Compound & Symmetry & System & Method & Remark & Result & lab value \\
\hline
Al₄GaAs₅ & No. 160 & temperature: 300 & Boltzmann equation in PET-MAD, on a structure that the potential relaxed and DFT didn't & - & isotropic average of the lattice thermal conductivity κ_l at 300 K from MLP-based BTE calculations 43.90 W/m-K; largest eigenvalue of the κ_l tensor at 300 K (MLIP + BTE) 50.32 W/m-K; lowest principal lattice thermal conductivity (LTC) at 300 K from a phonon BTE calculation with a machine learning potential (MLP) 31.07 W/m-K; lattice thermal conductivity anisotropy ratio κ_max/κ_min at 300 K (BTE, machine-learned potential) 1.62; average isotopically pure lattice thermal conductivity at 300 K (BTE, machine-learning potential) 44.35 W/m-K; average phonon linewidth-to-frequency ratio at 300 K from the Boltzmann transport equation with a machine-learned interatomic potential 0.30 % & - \\
IrFe₃LaSb₁₂ & No. 148 & temperature: 300 & Boltzmann equation in PET-MAD, on a structure that the potential relaxed and DFT didn't & - & isotropic average of the lattice thermal conductivity κ_l at 300 K from MLP-based BTE calculations 1.59 W/m-K; largest eigenvalue of the κ_l tensor at 300 K (MLIP + BTE) 1.76 W/m-K; lowest principal lattice thermal conductivity (LTC) at 300 K from a phonon BTE calculation with a machine learning potential (MLP) 1.51 W/m-K; lattice thermal conductivity anisotropy ratio κ_max/κ_min at 300 K (BTE, machine-learned potential) 1.17; average isotopically pure lattice thermal conductivity at 300 K (BTE, machine-learning potential) 1.60 W/m-K; average phonon linewidth-to-frequency ratio at 300 K from the Boltzmann transport equation with a machine-learned interatomic potential 1.44 % & - \\
SnZnCs₂Te₄ & No. 15 & temperature: 300 & Boltzmann equation in PET-MAD, on a structure that the potential relaxed and DFT didn't & - & isotropic average of the lattice thermal conductivity κ_l at 300 K from MLP-based BTE calculations 0.27 W/m-K; largest eigenvalue of the κ_l tensor at 300 K (MLIP + BTE) 0.32 W/m-K; lowest principal lattice thermal conductivity (LTC) at 300 K from a phonon BTE calculation with a machine learning potential (MLP) 0.18 W/m-K; lattice thermal conductivity anisotropy ratio κ_max/κ_min at 300 K (BTE, machine-learned potential) 1.76; average isotopically pure lattice thermal conductivity at 300 K (BTE, machine-learning potential) 0.27 W/m-K; average phonon linewidth-to-frequency ratio at 300 K from the Boltzmann transport equation with a machine-learned interatomic potential 5.38 % & - \\
Mg2TeS & I-42d & temperature: 300 & Boltzmann equation in PET-MAD, on a structure that the potential relaxed and DFT didn't & - & isotropic average of the lattice thermal conductivity κ_l at 300 K from MLP-based BTE calculations 10.99 W/m-K; largest eigenvalue of the κ_l tensor at 300 K (MLIP + BTE) 11.31 W/m-K; lowest principal lattice thermal conductivity (LTC) at 300 K from a phonon BTE calculation with a machine learning potential (MLP) 10.36 W/m-K; lattice thermal conductivity anisotropy ratio κ_max/κ_min at 300 K (BTE, machine-learned potential) 1.09; average isotopically pure lattice thermal conductivity at 300 K (BTE, machine-learning potential) 11.47 W/m-K; average phonon linewidth-to-frequency ratio at 300 K from the Boltzmann transport equation with a machine-learned interatomic potential 0.73 % & - \\
GaLa₃Po₆ & No. 36 & temperature: 300 & Boltzmann equation in PET-MAD, on a structure that the potential relaxed and DFT didn't & - & isotropic average of the lattice thermal conductivity κ_l at 300 K from MLP-based BTE calculations 1.00 W/m-K; largest eigenvalue of the κ_l tensor at 300 K (MLIP + BTE) 1.11 W/m-K; lowest principal lattice thermal conductivity (LTC) at 300 K from a phonon BTE calculation with a machine learning potential (MLP) 0.89 W/m-K; lattice thermal conductivity anisotropy ratio κ_max/κ_min at 300 K (BTE, machine-learned potential) 1.25; average isotopically pure lattice thermal conductivity at 300 K (BTE, machine-learning potential) 1.00 W/m-K; average phonon linewidth-to-frequency ratio at 300 K from the Boltzmann transport equation with a machine-learned interatomic potential 2.00 % & - \\
ThCuTlTe₃ & No. 63 & temperature: 300 & Boltzmann equation in PET-MAD, on a structure that the potential relaxed and DFT didn't & - & isotropic average of the lattice thermal conductivity κ_l at 300 K from MLP-based BTE calculations 0.82 W/m-K; largest eigenvalue of the κ_l tensor at 300 K (MLIP + BTE) 1.20 W/m-K; lowest principal lattice thermal conductivity (LTC) at 300 K from a phonon BTE calculation with a machine learning potential (MLP) 0.33 W/m-K; lattice thermal conductivity anisotropy ratio κ_max/κ_min at 300 K (BTE, machine-learned potential) 3.63; average isotopically pure lattice thermal conductivity at 300 K (BTE, machine-learning potential) 0.83 W/m-K; average phonon linewidth-to-frequency ratio at 300 K from the Boltzmann transport equation with a machine-learned interatomic potential 3.07 % & - \\
ZnCd₂LaP₃ & No. 194 & temperature: 300 & Boltzmann equation in PET-MAD, on a structure that the potential relaxed and DFT didn't & - & isotropic average of the lattice thermal conductivity κ_l at 300 K from MLP-based BTE calculations 4.63 W/m-K; largest eigenvalue of the κ_l tensor at 300 K (MLIP + BTE) 6.13 W/m-K; lowest principal lattice thermal conductivity (LTC) at 300 K from a phonon BTE calculation with a machine learning potential (MLP) 1.71 W/m-K; lattice thermal conductivity anisotropy ratio κ_max/κ_min at 300 K (BTE, machine-learned potential) 3.58; average isotopically pure lattice thermal conductivity at 300 K (BTE, machine-learning potential) 4.72 W/m-K; average phonon linewidth-to-frequency ratio at 300 K from the Boltzmann transport equation with a machine-learned interatomic potential 2.77 % & - \\
Mg₃Sb₂ & No. 12 & temperature: 300 & Boltzmann equation in PET-MAD, on a structure that the potential relaxed and DFT didn't & - & isotropic average of the lattice thermal conductivity κ_l at 300 K from MLP-based BTE calculations 0.66 W/m-K; largest eigenvalue of the κ_l tensor at 300 K (MLIP + BTE) 0.76 W/m-K; lowest principal lattice thermal conductivity (LTC) at 300 K from a phonon BTE calculation with a machine learning potential (MLP) 0.54 W/m-K; lattice thermal conductivity anisotropy ratio κ_max/κ_min at 300 K (BTE, machine-learned potential) 1.41; average isotopically pure lattice thermal conductivity at 300 K (BTE, machine-learning potential) 0.66 W/m-K; average phonon linewidth-to-frequency ratio at 300 K from the Boltzmann transport equation with a machine-learned interatomic potential 5.79 % & Mg3Sb2 (P-3m1): thermal conductivity = 1.4 W/(m K) (300 K, lattice part, undoped p-type, approximate) \\
AlLiSi₃As₂ & No. 160 & temperature: 300 & Boltzmann equation in PET-MAD, on a structure that the potential relaxed and DFT didn't & - & isotropic average of the lattice thermal conductivity κ_l at 300 K from MLP-based BTE calculations 24.29 W/m-K; largest eigenvalue of the κ_l tensor at 300 K (MLIP + BTE) 32.41 W/m-K; lowest principal lattice thermal conductivity (LTC) at 300 K from a phonon BTE calculation with a machine learning potential (MLP) 8.05 W/m-K; lattice thermal conductivity anisotropy ratio κ_max/κ_min at 300 K (BTE, machine-learned potential) 4.03; average isotopically pure lattice thermal conductivity at 300 K (BTE, machine-learning potential) 24.69 W/m-K; average phonon linewidth-to-frequency ratio at 300 K from the Boltzmann transport equation with a machine-learned interatomic potential 0.57 % & - \\
AlBa₃N₃ & No. 176 & temperature: 300 & Boltzmann equation in PET-MAD, on a structure that the potential relaxed and DFT didn't & - & isotropic average of the lattice thermal conductivity κ_l at 300 K from MLP-based BTE calculations 2.03 W/m-K; largest eigenvalue of the κ_l tensor at 300 K (MLIP + BTE) 2.91 W/m-K; lowest principal lattice thermal conductivity (LTC) at 300 K from a phonon BTE calculation with a machine learning potential (MLP) 1.60 W/m-K; lattice thermal conductivity anisotropy ratio κ_max/κ_min at 300 K (BTE, machine-learned potential) 1.82; average isotopically pure lattice thermal conductivity at 300 K (BTE, machine-learning potential) 2.04 W/m-K; average phonon linewidth-to-frequency ratio at 300 K from the Boltzmann transport equation with a machine-learned interatomic potential 3.89 % & - \\
WTa₂EuS₆ & No. 193 & temperature: 300 & Boltzmann equation in PET-OMat, on a structure that the potential relaxed and DFT didn't & - & isotropic average of the lattice thermal conductivity κ_l at 300 K from MLP-based BTE calculations 7.25 W/m-K; largest eigenvalue of the κ_l tensor at 300 K (MLIP + BTE) 9.59 W/m-K; lowest principal lattice thermal conductivity (LTC) at 300 K from a phonon BTE calculation with a machine learning potential (MLP) 2.59 W/m-K; lattice thermal conductivity anisotropy ratio κ_max/κ_min at 300 K (BTE, machine-learned potential) 3.71; average isotopically pure lattice thermal conductivity at 300 K (BTE, machine-learning potential) 7.49 W/m-K; average phonon linewidth-to-frequency ratio at 300 K from the Boltzmann transport equation with a machine-learned interatomic potential 0.43 % & - \\
BeLi₂SiS₄ & No. 112 & temperature: 300 & Boltzmann equation in PET-MAD, on a structure that the potential relaxed and DFT didn't & - & isotropic average of the lattice thermal conductivity κ_l at 300 K from MLP-based BTE calculations 15.96 W/m-K; largest eigenvalue of the κ_l tensor at 300 K (MLIP + BTE) 16.57 W/m-K; lowest principal lattice thermal conductivity (LTC) at 300 K from a phonon BTE calculation with a machine learning potential (MLP) 15.65 W/m-K; lattice thermal conductivity anisotropy ratio κ_max/κ_min at 300 K (BTE, machine-learned potential) 1.06; average isotopically pure lattice thermal conductivity at 300 K (BTE, machine-learning potential) 16.24 W/m-K; average phonon linewidth-to-frequency ratio at 300 K from the Boltzmann transport equation with a machine-learned interatomic potential 0.73 % & - \\
TlCu2VTe4 & Cc & temperature: 300 & Boltzmann equation in PET-MAD, on a structure that the potential relaxed and DFT didn't & - & isotropic average of the lattice thermal conductivity κ_l at 300 K from MLP-based BTE calculations 0.21 W/m-K; largest eigenvalue of the κ_l tensor at 300 K (MLIP + BTE) 0.34 W/m-K; lowest principal lattice thermal conductivity (LTC) at 300 K from a phonon BTE calculation with a machine learning potential (MLP) 0.11 W/m-K; lattice thermal conductivity anisotropy ratio κ_max/κ_min at 300 K (BTE, machine-learned potential) 3.15; average isotopically pure lattice thermal conductivity at 300 K (BTE, machine-learning potential) 0.21 W/m-K; average phonon linewidth-to-frequency ratio at 300 K from the Boltzmann transport equation with a machine-learned interatomic potential 7.69 % & - \\
TaCu₂BiO₆ & No. 61 & temperature: 300 & Boltzmann equation in PET-OMat, on a structure that the potential relaxed and DFT didn't & - & isotropic average of the lattice thermal conductivity κ_l at 300 K from MLP-based BTE calculations 1.40 W/m-K; largest eigenvalue of the κ_l tensor at 300 K (MLIP + BTE) 1.67 W/m-K; lowest principal lattice thermal conductivity (LTC) at 300 K from a phonon BTE calculation with a machine learning potential (MLP) 1.20 W/m-K; lattice thermal conductivity anisotropy ratio κ_max/κ_min at 300 K (BTE, machine-learned potential) 1.40; average isotopically pure lattice thermal conductivity at 300 K (BTE, machine-learning potential) 1.40 W/m-K; average phonon linewidth-to-frequency ratio at 300 K from the Boltzmann transport equation with a machine-learned interatomic potential 2.97 % & - \\
BeNaAs & No. 194 & temperature: 300 & Boltzmann equation in PET-MAD, on a structure that the potential relaxed and DFT didn't & - & isotropic average of the lattice thermal conductivity κ_l at 300 K from MLP-based BTE calculations 13.23 W/m-K; largest eigenvalue of the κ_l tensor at 300 K (MLIP + BTE) 18.13 W/m-K; lowest principal lattice thermal conductivity (LTC) at 300 K from a phonon BTE calculation with a machine learning potential (MLP) 3.42 W/m-K; lattice thermal conductivity anisotropy ratio κ_max/κ_min at 300 K (BTE, machine-learned potential) 5.31; average isotopically pure lattice thermal conductivity at 300 K (BTE, machine-learning potential) 13.23 W/m-K; average phonon linewidth-to-frequency ratio at 300 K from the Boltzmann transport equation with a machine-learned interatomic potential 1.00 % & - \\
ZnCdNI & No. 61 & temperature: 300 & Boltzmann equation in PET-MAD, on a structure that the potential relaxed and DFT didn't & - & isotropic average of the lattice thermal conductivity κ_l at 300 K from MLP-based BTE calculations 1.17 W/m-K; largest eigenvalue of the κ_l tensor at 300 K (MLIP + BTE) 2.05 W/m-K; lowest principal lattice thermal conductivity (LTC) at 300 K from a phonon BTE calculation with a machine learning potential (MLP) 0.71 W/m-K; lattice thermal conductivity anisotropy ratio κ_max/κ_min at 300 K (BTE, machine-learned potential) 2.89; average isotopically pure lattice thermal conductivity at 300 K (BTE, machine-learning potential) 1.24 W/m-K; average phonon linewidth-to-frequency ratio at 300 K from the Boltzmann transport equation with a machine-learned interatomic potential 4.95 % & - \\
Pt₂CuBS₄ & No. 132 & temperature: 300 & Boltzmann equation in PET-MAD, on a structure that the potential relaxed and DFT didn't & - & isotropic average of the lattice thermal conductivity κ_l at 300 K from MLP-based BTE calculations 17.40 W/m-K; largest eigenvalue of the κ_l tensor at 300 K (MLIP + BTE) 19.89 W/m-K; lowest principal lattice thermal conductivity (LTC) at 300 K from a phonon BTE calculation with a machine learning potential (MLP) 12.41 W/m-K; lattice thermal conductivity anisotropy ratio κ_max/κ_min at 300 K (BTE, machine-learned potential) 1.60; average isotopically pure lattice thermal conductivity at 300 K (BTE, machine-learning potential) 17.71 W/m-K; average phonon linewidth-to-frequency ratio at 300 K from the Boltzmann transport equation with a machine-learned interatomic potential 1.21 % & - \\
WSi4O11 & I4 & temperature: 300 & Boltzmann equation in PET-MAD, on a structure that the potential relaxed and DFT didn't & - & isotropic average of the lattice thermal conductivity κ_l at 300 K from MLP-based BTE calculations 1.69 W/m-K; largest eigenvalue of the κ_l tensor at 300 K (MLIP + BTE) 1.91 W/m-K; lowest principal lattice thermal conductivity (LTC) at 300 K from a phonon BTE calculation with a machine learning potential (MLP) 1.58 W/m-K; lattice thermal conductivity anisotropy ratio κ_max/κ_min at 300 K (BTE, machine-learned potential) 1.21; average isotopically pure lattice thermal conductivity at 300 K (BTE, machine-learning potential) 1.69 W/m-K; average phonon linewidth-to-frequency ratio at 300 K from the Boltzmann transport equation with a machine-learned interatomic potential 4.28 % & - \\
GdScO3 & R3c & temperature: 300 & Boltzmann equation in PET-OMat, on a structure that the potential relaxed and DFT didn't & - & isotropic average of the lattice thermal conductivity κ_l at 300 K from MLP-based BTE calculations 7.49 W/m-K; largest eigenvalue of the κ_l tensor at 300 K (MLIP + BTE) 7.66 W/m-K; lowest principal lattice thermal conductivity (LTC) at 300 K from a phonon BTE calculation with a machine learning potential (MLP) 7.16 W/m-K; lattice thermal conductivity anisotropy ratio κ_max/κ_min at 300 K (BTE, machine-learned potential) 1.07; average isotopically pure lattice thermal conductivity at 300 K (BTE, machine-learning potential) 7.54 W/m-K; average phonon linewidth-to-frequency ratio at 300 K from the Boltzmann transport equation with a machine-learned interatomic potential 2.34 % & GdScO3 (Pnma): thermal conductivity = 3.5 W/(m K) (350 K, 3-omega) \\
In₂MgP₂ & No. 194 & temperature: 300 & Boltzmann equation in PET-MAD, on a structure that the potential relaxed and DFT didn't & - & isotropic average of the lattice thermal conductivity κ_l at 300 K from MLP-based BTE calculations 3.23 W/m-K; largest eigenvalue of the κ_l tensor at 300 K (MLIP + BTE) 3.70 W/m-K; lowest principal lattice thermal conductivity (LTC) at 300 K from a phonon BTE calculation with a machine learning potential (MLP) 3.00 W/m-K; lattice thermal conductivity anisotropy ratio κ_max/κ_min at 300 K (BTE, machine-learned potential) 1.23; average isotopically pure lattice thermal conductivity at 300 K (BTE, machine-learning potential) 3.24 W/m-K; average phonon linewidth-to-frequency ratio at 300 K from the Boltzmann transport equation with a machine-learned interatomic potential 3.83 % & - \\
GeSi & No. 164 & temperature: 300 & Boltzmann equation in PET-MAD, on a structure that the potential relaxed and DFT didn't & - & isotropic average of the lattice thermal conductivity κ_l at 300 K from MLP-based BTE calculations 38.59 W/m-K; largest eigenvalue of the κ_l tensor at 300 K (MLIP + BTE) 47.39 W/m-K; lowest principal lattice thermal conductivity (LTC) at 300 K from a phonon BTE calculation with a machine learning potential (MLP) 21.00 W/m-K; lattice thermal conductivity anisotropy ratio κ_max/κ_min at 300 K (BTE, machine-learned potential) 2.26; average isotopically pure lattice thermal conductivity at 300 K (BTE, machine-learning potential) 42.29 W/m-K; average phonon linewidth-to-frequency ratio at 300 K from the Boltzmann transport equation with a machine-learned interatomic potential 0.36 % & - \\
CuLiO₂ & No. 12 & temperature: 300 & Boltzmann equation in PET-MAD, on a structure that the potential relaxed and DFT didn't & - & isotropic average of the lattice thermal conductivity κ_l at 300 K from MLP-based BTE calculations 13.55 W/m-K; largest eigenvalue of the κ_l tensor at 300 K (MLIP + BTE) 30.41 W/m-K; lowest principal lattice thermal conductivity (LTC) at 300 K from a phonon BTE calculation with a machine learning potential (MLP) 4.14 W/m-K; lattice thermal conductivity anisotropy ratio κ_max/κ_min at 300 K (BTE, machine-learned potential) 7.35; average isotopically pure lattice thermal conductivity at 300 K (BTE, machine-learning potential) 13.68 W/m-K; average phonon linewidth-to-frequency ratio at 300 K from the Boltzmann transport equation with a machine-learned interatomic potential 4.09 % & - \\
Pd₃GeO₈ & No. 166 & temperature: 300 & Boltzmann equation in PET-MAD, on a structure that the potential relaxed and DFT didn't & - & isotropic average of the lattice thermal conductivity κ_l at 300 K from MLP-based BTE calculations 45.28 W/m-K; largest eigenvalue of the κ_l tensor at 300 K (MLIP + BTE) 52.46 W/m-K; lowest principal lattice thermal conductivity (LTC) at 300 K from a phonon BTE calculation with a machine learning potential (MLP) 41.69 W/m-K; lattice thermal conductivity anisotropy ratio κ_max/κ_min at 300 K (BTE, machine-learned potential) 1.26; average isotopically pure lattice thermal conductivity at 300 K (BTE, machine-learning potential) 48.49 W/m-K; average phonon linewidth-to-frequency ratio at 300 K from the Boltzmann transport equation with a machine-learned interatomic potential 0.40 % & - \\
PtCa₂O₄ & No. 55 & temperature: 300 & Boltzmann equation in PET-MAD, on a structure that the potential relaxed and DFT didn't & - & isotropic average of the lattice thermal conductivity κ_l at 300 K from MLP-based BTE calculations 15.99 W/m-K; largest eigenvalue of the κ_l tensor at 300 K (MLIP + BTE) 29.16 W/m-K; lowest principal lattice thermal conductivity (LTC) at 300 K from a phonon BTE calculation with a machine learning potential (MLP) 7.77 W/m-K; lattice thermal conductivity anisotropy ratio κ_max/κ_min at 300 K (BTE, machine-learned potential) 3.75; average isotopically pure lattice thermal conductivity at 300 K (BTE, machine-learning potential) 16.16 W/m-K; average phonon linewidth-to-frequency ratio at 300 K from the Boltzmann transport equation with a machine-learned interatomic potential 1.22 % & - \\
Ru₂YSb & No. 225 & temperature: 300 & Boltzmann equation in PET-MAD, on a structure that the potential relaxed and DFT didn't & without scattering by electrons & isotropic average of the lattice thermal conductivity κ_l at 300 K from MLP-based BTE calculations 12.36 W/m-K; largest eigenvalue of the κ_l tensor at 300 K (MLIP + BTE) 12.36 W/m-K; lowest principal lattice thermal conductivity (LTC) at 300 K from a phonon BTE calculation with a machine learning potential (MLP) 12.36 W/m-K; lattice thermal conductivity anisotropy ratio κ_max/κ_min at 300 K (BTE, machine-learned potential) 1.00; average isotopically pure lattice thermal conductivity at 300 K (BTE, machine-learning potential) 13.83 W/m-K; κ_ph(300 K) along a from Boltzmann transport with a machine-learned force field 12.36 W/m-K & - \\
BiLiK₂ & No. 194 & temperature: 300 & Boltzmann equation in PET-MAD, on a structure that the potential relaxed and DFT didn't & - & isotropic average of the lattice thermal conductivity κ_l at 300 K from MLP-based BTE calculations 1.38 W/m-K; largest eigenvalue of the κ_l tensor at 300 K (MLIP + BTE) 1.46 W/m-K; lowest principal lattice thermal conductivity (LTC) at 300 K from a phonon BTE calculation with a machine learning potential (MLP) 1.23 W/m-K; lattice thermal conductivity anisotropy ratio κ_max/κ_min at 300 K (BTE, machine-learned potential) 1.18; average isotopically pure lattice thermal conductivity at 300 K (BTE, machine-learning potential) 1.42 W/m-K; average phonon linewidth-to-frequency ratio at 300 K from the Boltzmann transport equation with a machine-learned interatomic potential 2.94 % & - \\
GaLiO₂ & No. 122 & temperature: 300 & Boltzmann equation in PET-MAD, on a structure that the potential relaxed and DFT didn't & - & isotropic average of the lattice thermal conductivity κ_l at 300 K from MLP-based BTE calculations 21.11 W/m-K; largest eigenvalue of the κ_l tensor at 300 K (MLIP + BTE) 26.28 W/m-K; lowest principal lattice thermal conductivity (LTC) at 300 K from a phonon BTE calculation with a machine learning potential (MLP) 18.52 W/m-K; lattice thermal conductivity anisotropy ratio κ_max/κ_min at 300 K (BTE, machine-learned potential) 1.42; average isotopically pure lattice thermal conductivity at 300 K (BTE, machine-learning potential) 21.61 W/m-K; average phonon linewidth-to-frequency ratio at 300 K from the Boltzmann transport equation with a machine-learned interatomic potential 0.90 % & GaLiO2 (Pna21): thermal conductivity = 17 W/(m K) (single crystal, 295 K, 3-omega) \\
MgZnSnAs2Se & Imm2 & temperature: 300 & Boltzmann equation in PET-MAD, on a structure that the potential relaxed and DFT didn't & - & isotropic average of the lattice thermal conductivity κ_l at 300 K from MLP-based BTE calculations 14.89 W/m-K; largest eigenvalue of the κ_l tensor at 300 K (MLIP + BTE) 19.01 W/m-K; lowest principal lattice thermal conductivity (LTC) at 300 K from a phonon BTE calculation with a machine learning potential (MLP) 9.97 W/m-K; lattice thermal conductivity anisotropy ratio κ_max/κ_min at 300 K (BTE, machine-learned potential) 1.91; average isotopically pure lattice thermal conductivity at 300 K (BTE, machine-learning potential) 15.43 W/m-K; average phonon linewidth-to-frequency ratio at 300 K from the Boltzmann transport equation with a machine-learned interatomic potential 0.83 % & - \\
ZnMgO₂ & No. 160 & temperature: 300, grain: 20 & Boltzmann equation in PET-MAD, on a structure that the potential relaxed and DFT didn't & - & isotropic average of the lattice thermal conductivity κ_l at 300 K from MLP-based BTE calculations 42.76 W/m-K; largest eigenvalue of the κ_l tensor at 300 K (MLIP + BTE) 49.79 W/m-K; lowest principal lattice thermal conductivity (LTC) at 300 K from a phonon BTE calculation with a machine learning potential (MLP) 28.71 W/m-K; lattice thermal conductivity anisotropy ratio κ_max/κ_min at 300 K (BTE, machine-learned potential) 1.73; average isotopically pure lattice thermal conductivity at 300 K (BTE, machine-learning potential) 46.75 W/m-K; average phonon linewidth-to-frequency ratio at 300 K from the Boltzmann transport equation with a machine-learned interatomic potential 0.80 % & - \\
AlLu₃B₂TeO₁₂ & No. 146 & temperature: 300 & Boltzmann equation in PET-MAD, on a structure that the potential relaxed and DFT didn't & - & isotropic average of the lattice thermal conductivity κ_l at 300 K from MLP-based BTE calculations 6.98 W/m-K; largest eigenvalue of the κ_l tensor at 300 K (MLIP + BTE) 7.56 W/m-K; lowest principal lattice thermal conductivity (LTC) at 300 K from a phonon BTE calculation with a machine learning potential (MLP) 5.80 W/m-K; lattice thermal conductivity anisotropy ratio κ_max/κ_min at 300 K (BTE, machine-learned potential) 1.30; average isotopically pure lattice thermal conductivity at 300 K (BTE, machine-learning potential) 7.01 W/m-K; average phonon linewidth-to-frequency ratio at 300 K from the Boltzmann transport equation with a machine-learned interatomic potential 1.23 % & - \\
TiFe₂Ge & No. 225 & temperature: 300 & Boltzmann equation in PET-MAD, on a structure that the potential relaxed and DFT didn't & - & isotropic average of the lattice thermal conductivity κ_l at 300 K from MLP-based BTE calculations 53.36 W/m-K; largest eigenvalue of the κ_l tensor at 300 K (MLIP + BTE) 53.36 W/m-K; lowest principal lattice thermal conductivity (LTC) at 300 K from a phonon BTE calculation with a machine learning potential (MLP) 53.36 W/m-K; lattice thermal conductivity anisotropy ratio κ_max/κ_min at 300 K (BTE, machine-learned potential) 1.00; average isotopically pure lattice thermal conductivity at 300 K (BTE, machine-learning potential) 69.52 W/m-K; average phonon linewidth-to-frequency ratio at 300 K from the Boltzmann transport equation with a machine-learned interatomic potential 0.16 % & - \\
Bi₂SrO₆ & No. 162 & temperature: 300, grain: 50 & Boltzmann equation in PET-MAD, on a structure that the potential relaxed and DFT didn't & - & isotropic average of the lattice thermal conductivity κ_l at 300 K from MLP-based BTE calculations 6.03 W/m-K; largest eigenvalue of the κ_l tensor at 300 K (MLIP + BTE) 7.22 W/m-K; lowest principal lattice thermal conductivity (LTC) at 300 K from a phonon BTE calculation with a machine learning potential (MLP) 3.65 W/m-K; lattice thermal conductivity anisotropy ratio κ_max/κ_min at 300 K (BTE, machine-learned potential) 1.98; average isotopically pure lattice thermal conductivity at 300 K (BTE, machine-learning potential) 6.04 W/m-K; average phonon linewidth-to-frequency ratio at 300 K from the Boltzmann transport equation with a machine-learned interatomic potential 1.25 % & - \\